First-principles data

When LaLuO₃ (C2/m, monoclinic) (+1.5% uniaxial strain along [010]) is calculated with MACE-MPA-0 (machine-learned potential), the average volume per atom is 14.9 Å3/atom. Measurements on unstrained NbO4Y (β-fergusonite, C2/c) find a density of 5.57 g/cm³ (calculated from cell). When NbO₄Y (P2₁, monoclinic) (-2% biaxial strain in the (001) plane) is calculated with r²SCAN, the unit-cell parameter a is 5.090 Å, the b lattice parameter is 5.090 Å, the c-axis lattice parameter is 5.459 Å, the mass density is 5.812 g/cm3, the average nearest-neighbor distance is 2.012 Å and the shortest O–neighbor distance in the first coordination shell is 1.903 Å. We ran GGA-PBE on ZrCo6Ge6 (P6/mmm) (+1% biaxial strain in the (0001) plane) and found that its strain along the (0001) plane normal is -0.533 %. We ran LDA on AsSbSe₃ (R3m, rhombohedral) (remark: without LO-TO splitting) and found that its highest Γ-point phonon frequency is 227 cm-1. When GePbC2 (P-6m2) is calculated with r2SCAN+rVV10, the calculated E_g (direct) is 0.395 eV. When GeSSe (C2, monoclinic) (C2 order) is calculated with GGA-PBEsol, the enthalpy of formation is -0.28 eV per atom. Experiment gives unstrained O2Si (β-quartz, P6222) a = 4.999, c = 5.459 Å and a density of 2533 kg/m³ (high-temperature phase). We ran r²SCAN on beta-quartz O₂Si (+0.5% uniaxial strain along [11-20]) and found that its c-axis lattice parameter is 5.530 Å, its mass density is 2.429 g/cm3, its average nearest-neighbor distance is 1.609 Å, its shortest Si–neighbor distance in the first coordination shell is 1.609 Å, its distance from Si to its farthest first-shell neighbor is 1.610 Å and its mean transverse strain ε_trans is -0.162 %. Measurements on BaO3Zr (Pm-3m) find a band gap of 4.74 eV (cubic perovskite, UV-visible transmittance). We ran HSE06@PBE on cubic BaO₃Zr and found that its calculated band-gap energy is 4.98 eV. When AlB2-type B₂Hf (P6/mmm, hexagonal) (+3% uniaxial strain along [0001]) is calculated with GGA-PBEsol, the mean transverse strain ε_trans is -0.534 %. When HfCl4 (P2/c) is calculated with HSE06@PBE, the calculated E_g (direct) is 5.497 eV. When Se₈Sn₃Ti (C2/m, monoclinic) is calculated with LDA (remark: doubtful: it includes the strain energy of another functional's geometry), the enthalpy of formation is -0.53 eV per atom. We ran revPBE on CrNbO₄ (Cmmm, orthorhombic) and found that its net magnetic moment μ is 0.50 μB/atom. In the lab, CdS (wurtzite, P63mc) shows an electron mass of 0.21 m_e (300 K). We ran LDA on CdS (P6₃mc, hexagonal) and found that its effective mass of electrons is 0.12 m₀. We ran LDA on CdCuGa (Pmmm, orthorhombic) (-2.25% biaxial strain in the (001) plane) and found that its electronic DOS in a window of about ±0.2 eV centered on the Fermi energy is 0.298 states/eV per atom, its ⟨v_F⟩ is 10.69 10⁵ m/s, its elastic strain energy is 13.33 meV atom⁻¹ and its ⟨σ_∥⟩ (tension positive) is -5.862 GPa. We ran GGA-PBEsol on Fe2ZnHgSb4 (P-3m1) and found that its unit-cell parameter a is 4.202 Å, its c-axis lattice parameter is 21.12 Å, its mass density is 8.891 g/cm3 and its average nearest-neighbor distance is 2.608 Å. When BAs (F-43m) is measured, the volume is 13.63 Å³/atom (diffraction). When BAs (P63/mmc) is calculated with GFN1-xTB (tight binding), the average volume per atom is 17.2 Å3/atom. We ran SevenNet-l3i5 (machine-learned potential) on HfNbO₆Sr₂ (P4/mmm, tetragonal) and found that its lowest zone-centre optic mode frequency (negative when imaginary) is -121.5 cm-1. When NbSSe (P6̄m2, hexagonal) is calculated with MS2, the electronic DOS in a window of about ±0.2 eV centered on the Fermi energy is 0.840 states/eV per atom. When Pb2ZrNbO6 (P4/mmm) is calculated with GGA-PBE, the average volume per atom is 14.3 Å3/atom. We ran MACE-MPA-0 (machine-learned potential) on Cd₄SSe₃ (Cm, monoclinic) (+1% uniaxial strain along [010]) and found that its elastic strain energy is 0.333 meV atom⁻¹ and its uniaxial stress σ (positive in tension) is 0.366 GPa. We ran GGA-PBEsol on AlN₂Sc (P4/mmm, tetragonal) and found that its incompressibility is 227 GPa. In experiments on Ge (Fd-3m), the volume is 22.63 Å³/atom (298 K, diffraction). When R8 Ge (R3̄, rhombohedral) is calculated with PET-OMAD-S (machine-learned potential), the average volume per atom is 20.4 Å3/atom. We ran GGA-PBE on TaNbN2 (P-6m2) (remark: doubtful) and found that its electronic DOS in a window of about ±0.2 eV centered on the Fermi energy is 0.065 states/eV per atom. We ran GLLB-SC on β-AlGaO₃ (+2.4% biaxial strain in the (010) plane) and found that its effective mass of electrons is 0.36 m₀.